First-principles data

| crystal | symmetry | case | functional | remark | result | lab value |
|---|---|---|---|---|---|---|
| 2H-WTe2 | P63/mmc | - | DFT (LDA) | - | volume 24 Å³ per atom | - |
| Ca4O5Zn | I4/mmm | +3% uniaxial strain along [001] | DFT-PBE | - | mean transverse strain -0.700 % | - |
| AsB3Sb2 | I-4m2 | - | DFT-PBEsol | doubtful | mean electronic relative permittivity 11.13; long-wavelength refractive index (mean over directions) 3.336 | - |
| AuCu3Mg2 | R-3m | +0.75% biaxial strain in the (0001) plane | PBE+D3 | - | density of states within about 0.2 eV of the Fermi level 0.432 states/eV per atom | - |
| Ba2CuHgO4 | P4/mmm | -3% biaxial strain in the (001) plane | DFT-PBEsol | - | volume 17 Å³ per atom | - |
| ordered MgZr0.5Ti0.5O3 | Fm-3m | - | DFT-HSE06 | - | theoretical smallest direct gap 2.496 eV | - |
| CaLu2S4 | Fd-3m | - | PET-OMAD-S+D3(BJ) (machine-learned potential) | - | volume 24 Å³ per atom | CaLu2S4 (Pnma): volume 22.62 Å³/atom (diffraction) |
| B4GaN4P | R3m | - | DFT-PBE | - | density 4.045 g/cm³; mean distance to the nearest neighbour 1.637 Å; lattice constant a 2.841 Å; lattice constant c 35.23 Å; mean distance from the Ga site to its 4 nearest neighbours 1.874 Å | - |
| Ca2ClFeO3 | - | 2D form, +2% biaxial strain in its plane | DFT-PBEsol | doubtful | density of states within about 0.2 eV of the Fermi level 0.255 states/eV per atom; spin polarisation near the Fermi level -65.06 % | - |
| Pb2ZrTiO6 | R3m | - | DFT-PBE | - | volume 14 Å³ per atom | - |
| AsBiGa2 | P-4m2 | at 1 GPa | SCAN | doubtful: the cells may differ in a second way, such as a distortion that only some of them made, so their differences needn't come from the stated change | volume 22 Å³ per atom | - |
| ordered BeI1.25Br0.75 | P1 | -1.5% biaxial strain in the (001) plane, other dimensions held | PBE+D3(BJ) | - | energy relative to the unstrained cell 1.223 meV/atom; mean in-plane stress, positive in tension -0.377 GPa | - |
| Fe7W | Im-3m | - | DFT (LDA) | - | density of states within about 0.2 eV of the Fermi level 0.651 states/eV per atom; spin polarisation near the Fermi level 3.93 %; largest spin moment on one atom 2.305 μB | - |
| MgO2Sn | P4mm | - | optB88-vdW | - | mean electron effective mass 0.52 electron masses | - |
| ordered AgGaSe0.5Te1.5 | Fmm2 | - | rev-vdW-DF2 | doubtful: it includes the strain energy of another functional's geometry | formation energy -0.1 eV per atom | - |
| Ba2Cu2LaO7Tl | Pmm2 | -0.5% uniaxial strain along [001] | DFT-PBEsol | - | energy relative to the unstrained cell 0.166 meV/atom; uniaxial stress, positive in tension -0.615 GPa | - |